DFT results

Compound; Symmetry; Case; Theory; Remark; Result; expt.
orthorhombic HgZn17PdTe18; Pmn21; -; r²SCAN; -; E_form -0.51 eV per atom; -
Sb4Te; P-3m1; -; r2SCAN+D4; -; K0 35 GPa; -
hexagonal Ta7MoN8; P-6m2; -; PBEsol; -; K0 365 GPa; -
NaLiHgZnGa2S6; C2; -; HSE06; -; atomic volume 22.1 Å³/atom; -
tetragonal SrAgAuSnS4; I-4; -; HSE06; -; calculated band gap 0.00 eV; -
β-RbNdMo2O8; -; -; r2SCAN+rVV10; -; E_form -2.64 eV per atom; -
Hf2SnN4; Imma; -; r²SCAN; -; calculated band gap 1.95 eV; -
hexagonal Nb5Ge3B (21-30); P63/mcm; -; r²SCAN; -; E_surf 2.13 J m⁻²; -
trigonal GeSi11C12 (11-20); P31m; -; band alignment in G0W0 (on r2SCAN's bands); -; "ionization energy (G0W0) 6.65 eV; E_vac − E_CBM (G_0W_0) 3.14 eV; height of the G0W0 conduction band minimum above the proton reduction level at pH 7 0.88 eV; depth of the G₀W₀ valence band maximum below the water oxidation level at pH 7 1.40 eV; G₀W₀ minimum band-edge margin for overall water splitting at neutral pH on the lowest-energy surface 0.88 eV"; -
Lu4Te5; P-1; -; r²SCAN; -; "equilibrium crystal shape (ECS) elongation 1.04; particle flatness (Wulff model) 1.02; Wulff area ratio A_{hkl}/A_total for the dominant form 34 %; area-averaged γ of the equilibrium crystal shape (ECS) 0.42 J m⁻²; nanoparticle formation energy (size 5 nm) -1.351 eV per atom; sphericity of the Wulff shape 0.82"; -
tetragonal Ni4FeO5; I4/m; -; r²SCAN; -; "shear modulus of elasticity 85 GPa; E 226 GPa"; -
triclinic Ca15GeSi16N32; P1; -; derived from HSE06, and from the study of self-trapping (r2SCAN+rVV10, with the carrier's self-interaction removed), with any spin-orbit correction; -; calculated bandgap with any SOC correction, minus the depth of the hole polaron level 2.31 eV; -
orthorhombic Mg2SnS4; Cmmm; -; r2SCAN+rVV10; -; "calculated density 3.48 g/cm3; signed distance to the hull of all other phases (positive above) -4 meV per atom; E_coh 3.95 eV per atom"; Mg2SnS4 (orthorhombic, Pnma): density 3.237 g/cm³ (single crystal, calculated from X-ray cell)
cubic BaHgS2; Pa-3; Va(Hg)⁰; r2SCAN+rVV10; -; net magnetic moment of the vacancy supercell relative to the pristine supercell 2 μ_B; -
rhombohedral Mg4CrRhV6O16 (10-11); R-3m; -; r²SCAN; -; r2SCAN energy change on adsorption of CH4 without dissociation -0.56 eV; -
Rh4Pd2Pt; R-3m; -; r²SCAN; the magnetic order is undecided; magnetic moment per atom 0.00 μ_B/atom; -
KMo2O4; P-1; -; r²SCAN; -; atomic volume 13.5 Å³/atom; -
monoclinic Ni4TlPb4Bi8 (10-1); Pm; ISPIN = 1; r²SCAN; -; E_surf 0.13 J m⁻²; -
orthorhombic Th3Tl5 (111); Cmcm; -; r2SCAN+rVV10; -; E_surf 1.08 J m⁻²; -
tetragonal Fe2Co4ZnAl; P4/mmm; -; r²SCAN; -; "shear modulus of elasticity 98 GPa; E 249 GPa"; -
Co2GeAs3; Pm; -; r²SCAN; -; "calculated density 7.56 g/cm3; signed distance to the hull of all other phases (positive above) 31 meV per atom; E_coh 3.84 eV per atom; DOS at EF 0.11 per eV per atom"; -
triclinic Ag2Te3O8; P-1; -; r²SCAN; -; magnetic moment per atom 0.00 μ_B/atom; -
Pt2InGa; P-6m2; -; r²SCAN; -; "shear modulus of elasticity 34 GPa; E 93 GPa"; -
hexagonal KAuTe; P63/mmc; -; r²SCAN; -; E_form -0.77 eV per atom; -
triclinic Sr7Ru12O36(O2)2; P1; -; r²SCAN; -; E_form -1.61 eV per atom; -
tetragonal Re2Ga3 (110); I4/mmm; -; r2SCAN+rVV10; -; work function 4.77 eV; -
trigonal tellurium; P3121; -; r2SCAN+rVV10; -; atomic volume 34.2 Å³/atom; volume 34.00 Å³/atom (diffraction)
cubic V2TcFe; Fm-3m; -; r²SCAN; -; "site magnetic moment (max.) 2.43 μ_B; saturation magnetic polarisation Js 0.21 T; magnitude of the spin polarization at the Fermi level 39 %; min(E_non-FM) − EFM 22 meV per magnetic atom"; -
monoclinic Mg2NiW2TeO12 (010); P2/c; -; r²SCAN; -; ionization energy 6.61 eV; -
monoclinic La2AlMoO6; P21/c; -; r2SCAN+U; -; magnetic moment per atom 0.00 μ_B/atom; -
tetragonal Ga2Te3 (gallium sesquitelluride); P42/mnm; -; r2SCAN+rVV10; -; atomic volume 31.9 Å³/atom; -
orthorhombic TaNiP (112); Pnma; ISPIN = 1; PBEsol; -; E_surf 1.95 J m⁻²; -